Computed values

Measurements on unstrained SiC (4H, P63mc) find a hole mass of 1 m_e (300 K). With GFN1-xTB (tight binding), we obtain for 36H-silicon carbide (shear strain of +2.25% between the [0001] and [11-20] directions) (remark: doubtful: the result may have an error that comes from the set-up or the analysis) a reciprocal of the direction-averaged inverse hole effective mass of 1.728 m_e. With r2SCAN, we obtain for BiScLa3Sb3 (space group Amm2) a mean atomic volume of 33.3 Å^3/atom. Calculations on InGaPSb (space group Pmmm) with HSE06 (remark: doubtful: it includes the strain energy of another functional's geometry) yield an E_form of 0.31 eV atom⁻¹. Calculations on Rh2MnYLa (space group Imm2) with PBEsol yield an electronic density of states near the Fermi level (within about 0.4 eV) of 0.810 states/eV per atom, a spin polarization ratio near the Fermi energy of -26.85 %, a max. atomic spin moment ms of 3.378 μB and a relative energy vs. Pmmm ordering of -3.121 meV atom⁻¹. With rev-vdW-DF2, we obtain for TiP (space group Fm-3m) (on the lattice of ScP) an electronic density of states near the Fermi level (within about 0.2 eV) of 0.894 states/eV per atom and a mean carrier speed at the Fermi energy of 4.049 10⁵ m/s. With SevenNet-0 (machine-learned potential), we obtain for ScNi2Sb (space group Fm-3m) an E_form of -0.55 eV atom⁻¹. With revTPSS, we obtain for Mg6W (space group Fm-3m) a calculated E_gap of 0.00 eV. With r2SCAN, we obtain for Mo6Ti7 (space group R-3m) a ρ_calc of 6.960 g/cm³, a mean NN distance of 2.663 Å, a lattice parameter a of 5.146 Å, a c-axis lattice parameter of 28.42 Å and a mean distance between the molybdenum site and the 12 closest atoms of 2.823 Å. With optB88-vdW, we obtain for HfRe2S3Se2Te (space group Cm) (-2.4% biaxial strain in the (001) plane, other dimensions held) a calculated E_gap of 0.44 eV. In experiments on NiWO4 (P2/c), the ordered moment is 2.25 μB (single crystal, for Ni, single-crystal neutron diffraction). Calculations on nickel tungstate (space group P2/c) with WC yield a max. atomic spin moment ms of 1.530 μB. Calculations on COTe (space group R3m) with HISS yield a calculated minimum direct band gap of 4.427 eV and a reciprocal of the direction-averaged inverse hole effective mass of 1.613 m_e. With rVV10, we obtain for C2H14F4O5TeZr (space group P-1) a frequency of the lowest Γ-point optical mode (negative values denote imaginary frequencies) of 27.53 cm^-1. Calculations on Ga3As2Sb (space group Immm) with HSE06 yield an E_form of 0.00 eV atom⁻¹. With HSE06, we obtain for chalcopyrite AgAlSe2 (space group I-42d) (remark: doubtful: it includes the strain energy of another functional's geometry) an E_form of -0.77 eV atom⁻¹. Calculations on VHfS3Se (space group Pm) with HSE06 (remark: doubtful: it includes the strain energy of another functional's geometry) yield an E_form of -1.29 eV atom⁻¹. Calculations on Co3Rh2 (space group I4/mmm) with PBEsol yield a lattice parameter a of 2.597 Å, a c-axis lattice parameter of 17.39 Å, a ρ_calc of 10.83 g/cm³, a mean NN distance of 2.483 Å, a shortest Rh–X distance (X in the first shell) of 2.568 Å and a maximum first-shell Rh–neighbour separation r_max of 2.666 Å.